Calculations on LiMg (R-3m) with r²SCAN yield a volume per atom of 20.6 Å³/atom.

Calculations on Ho2Cu3AgSi4 (P-4m2) with r²SCAN yield a volume per atom of 16.1 Å³/atom.

With r²SCAN, we obtain for Na$_{2}$MnO$_{3}$ (C2/m) a volume per atom of 10.3 Å³/atom.

Calculations on BaSiP$_{2}$ (C2/c) with r2SCAN+rVV10 yield a volume per atom of 24.8 Å³/atom.

Calculations on wurtzite-stannite Cu$_{2}$CdSiSe$_{4}$ with r²SCAN yield a volume per atom of 22.4 Å³/atom.

With r²SCAN, we obtain for Ga$_{2}$HfO$_{5}$ (Cmcm) a volume per atom of 12.0 Å³/atom.

Calculations on CsAu$_{3}$O$_{2}$ (P$\bar{3}$m1) with r2SCAN+rVV10 yield a volume per atom of 23.7 Å³/atom.

Calculations on K$_{3}$Co$_{4}$O$_{8}$ (P4mm) with r2SCAN+U yield a volume per atom of 15.1 Å³/atom.

With GGA-PBE, we obtain for ScCoGe$_{2}$ (Immm) a volume per atom of 16.3 Å³/atom. In the lab, ScCoGe2 (Pbam) shows a volume of 15.38 Å³/atom (diffraction).

With r²SCAN, we obtain for Mn2GaO4 (Cm) a volume per atom of 10.9 Å³/atom.

Calculations on Cs$_{4}$RhO$_{4}$ (I4/m) with r²SCAN yield a volume per atom of 24.7 Å³/atom.

Calculations on GdAgCuI5 (C2) with r²SCAN yield a volume per atom of 37.7 Å³/atom.